Computed values

When Ag$_2$Au$_2$In(100) surface (C2/m) is calculated with r2SCAN, the surface energy is 0.85 J/m2.
We ran r²SCAN+rVV10 on La$_2$NiGa (P2$_1$/m) and found that its density is 6.86 g/cm³, its energy above competing phases is 19 meV/atom, its cohesive energy is 4.57 eV/atom and its states at Fermi level is 0.82 per eV per atom.
When GdPdZn$_2$ (Cmcm) is calculated with r2SCAN, the density is 8.90 g/cm³, the energy above competing phases is 11 meV/atom, the cohesive energy is 3.36 eV/atom and the states at Fermi level is 0.51 per eV per atom.
When Tc3Rh (P63/mmc) is calculated with r2SCAN, the density is 11.73 g/cm³, the energy above competing phases is -77 meV/atom, the cohesive energy is 6.22 eV/atom and the states at Fermi level is 0.88 per eV per atom.
When HfSbTe (C2/m) is calculated with HSE06, the volume is 24.8 Å³/atom.
We ran r²SCAN+rVV10 on Ba$_3$CaP$_2$Cl$_2$ (Cm) and found that its bulk modulus is 30 GPa.
When Cu$_2$Ga$_2$Te$_3$Se (C2) is calculated with HSE06+D3, the bulk modulus in HSE06 is 64 GPa, the shear modulus in HSE06 is 29 GPa, the Young's modulus in HSE06 is 75 GPa, the mean sound speed is 2.437 km/s and the shear modulus of the softest plane and direction is 17.8 GPa.
We ran the RPA on the bulk modulus (on r²SCAN's orbitals) on Zr$_2$CdZn$_2$ (P4/mbm) and found that its bulk modulus by the RPA is 107 GPa.
When LaTh3Bi4 (Cmmm) is calculated with r2SCAN, the density is 9.98 g/cm³, the energy above competing phases is 1 meV/atom, the cohesive energy is 4.76 eV/atom and the states at Fermi level is 0.68 per eV per atom.
We ran r2SCAN on the (111) surface of OsGe2 (C2/m) and found that its work function is 4.84 eV.
When MgMnTe$_2$ (P$\bar{4}$m2) is calculated with derived from the RPA on the spins' coupling (on r²SCAN+U's orbitals), the lead of the best antiparallel order over parallel spins by the RPA is 25 meV per magnetic atom.
We ran r2SCAN on strontium nitride (Ia$\bar{3}$) and found that its volume is 23.0 Å³/atom.
We ran r2SCAN on neodymium carbodiimide (C2/m) and found that its density is 4.35 g/cm³ and its energy above competing phases is -302 meV/atom.
When Fe$_5$Co$_6$Ge (Immm) is calculated with r2SCAN, the largest atomic moment is 3.14 μB, the magnetisation is 2.14 T, the size of the spin polarisation at Fermi level is 4 % and the lead of parallel spins over the best other order is 161 meV per magnetic atom.
We ran G0W0 with the Bethe-Salpeter equation (from r²SCAN) on scheelite strontium tungstate (I4$_1$/a) and found that its theoretical optical gap by G0W0 and the Bethe-Salpeter equation is 5.20 eV, its energy of the lowest direct exciton by G0W0 and the Bethe-Salpeter equation is 5.20 eV and its theoretical binding energy of the exciton that the optical gap counts is 1.88 eV.
We ran r²SCAN+U on MgCoF6 (C2/m) and found that its formation energy is -2.51 eV/atom.
We ran r²SCAN+rVV10 on Heusler Co$_2$NbAl(110) surface (Fm$\bar{3}$m) and found that its work function is 4.53 eV.
When Ta$_2$NbOs(111) surface (Fm$\bar{3}$m) is calculated with r2SCAN, the surface energy is 3.23 J/m2.
We ran r2SCAN on iron diboride (Pnma) and found that its volume is 7.1 Å³/atom. In experiments on FeB2 (P6/mmm), the volume is 8.12 Å³/atom (diffraction).
We ran r2SCAN on D019 Co$_3$Pt and found that its largest atomic moment is 2.05 μB, its magnetisation is 1.47 T, its size of the spin polarisation at Fermi level is 43 % and its lead of parallel spins over the best other order is 98 meV per magnetic atom. Experimentally, it has a saturation magnetisation of 1.382 T (hexagonal).
When Pd$_2$Au$_5$(010) surface (C2/c) is calculated with r2SCAN, the work function is 5.20 eV.
When Bi$_6$SbO$_{12}$ (R$\bar{3}$) is calculated with r2SCAN, the bulk modulus is 89 GPa.
When rubidium aluminate (Fd$\bar{3}$m) is calculated with derived from AFQMC on cohesion (with the RPA's size correction), the correlation contribution to the cohesive energy is 1.65 eV per atom.
When WC-type molybdenum phosphide is calculated with r2SCAN, the shear modulus is 146.3 GPa and the Young's modulus is 362 GPa.